Calculations on AsP in R3m with LDA (remark: doubtful: it includes the strain energy of another functional's geometry) yield a formation energy from the elements of 0.03 eV per atom. Calculations on the (001) face of FeB-type TiSi (9.9-Å-thick slab) with r2SCAN+rVV10 yield a WF of 4.19 eV. Calculations on the (111) face of Cu (4.1-Å-thick slab) with PBE (remark: doubtful: the k-mesh, or the interpolation on it, may be too coarse) yield a WF of 4.79 eV. Experiment gives it a work function of 4.94 eV (single crystal, (111) face, clean surface). With rev-vdW-DF2, we obtain for ZrSn3S8 in C2/m a volume per atom of 23.1 Å^3/atom. Calculations on Zn$_{10}$S$_6$TeSe$_3$ in P1 with r²SCAN (remark: doubtful: it includes the strain energy of another functional's geometry) yield a mixing enthalpy with respect to C2 Zn$_5$S$_3$Se$_2$ and C2 Zn$_5$S$_3$Te$_2$ of 3.734 meV per atom. Calculations on the (11-20) face of TaWN$_2$ (tantalum tungsten nitride) in P3m1 (9.1-Å-thick slab) with PBEsol yield a surface formation energy of 1.36 J/m^2. Calculations on ZrMoTe$_8$ (zirconium molybdenum telluride) in P422 with PBE yield a lowest zone-center optical phonon frequency (negative if imaginary) of 57.69 cm⁻¹. With rVV10, we obtain for an ultrathin sheet of WNbTe4 in Cm, #8 (3L) an energy of cleavage of 0.49 J/m^2. Calculations on 2H-SiGe with PBE0@PBE yield a theoretical smallest direct gap of 1.588 eV. With PBEsol, we obtain for a (100) film of CaPd2As2 (about 9 Å thick (on the ordered crystal's own axes), with Sb for the outermost As) a WF of 4.26 eV. With PBE, we obtain for a substitutional calcium impurity at the yttrium site (site 2 of 2) in LaY$_2$ScO$_6$ (lanthanum yttrium scandium oxide) in R3 (1 in every 6 substituted) a length of lattice vector a of 5.821 Å, a lattice parameter c of 14.85 Å, an average bond length at the dopant site (6 nearest neighbors) of 2.342 Å and a volume change per atom of 0.417 %. With r²SCAN, we obtain for a neutral copper-on-sulfur antisite defect (next to 2 Cu and 4 Ga) in CuGaS$_2$ (copper gallium sulfide) in P4/mmm (supercell of 32 atoms) an average outward movement of the atoms coordinating the defect site of -0.034 Å and a max. displacement of host atoms of 0.082 Å. Calculations on a neutral silicon vacancy in TiPtSi (titanium platinum silicide) in Pnma (24-atom cell, μ$_i$ = μ$_i$(pure element)) with PET-OMat-S (machine-learned potential) yield an E$_{form}$ of 2.47 eV. Calculations on the (100) face of Mn$_2$AlAs (manganese aluminum arsenide) in P2$_1$ (14.1-Å-thick slab) with LDA yield a density of states within about 0.2 eV of the Fermi energy of 0.793 states/eV per atom, a spin polarization P close to the Fermi level of -2.34 % and a maximum atom-resolved spin moment of 2.852 μ_B. With PBE, we obtain for LiAlO$_2$ (lithium aluminum oxide) in P4$_1$2$_1$2 a formation energy from the elements of -2.72 eV per atom. When it is measured, the formation enthalpy is -1190 kJ/mol (298 K, Kubaschewski's thermochemical tables). With PBEsol, we obtain for the (110) surface of rock-salt ScBi in Fm-3m (6.3 Å film) an average nearest-neighbor distance of 2.924 Å, a slab thickness d between the centres of the outermost atoms of 4.623 Å and a min. internuclear distance of 2.861 Å.